Calculated properties

crystal, symmetry, system, functional, calculated VBM–CBM gap [eV], measured
InBN2, R32, -, LDA, 0.00, -
NbNO, "I41md, #109", -1.5% biaxial strain in the (001) plane, LAK, 1.67, "NbNO (P21/c): optical gap = 2.1 eV (at an unstated temperature, on a film)"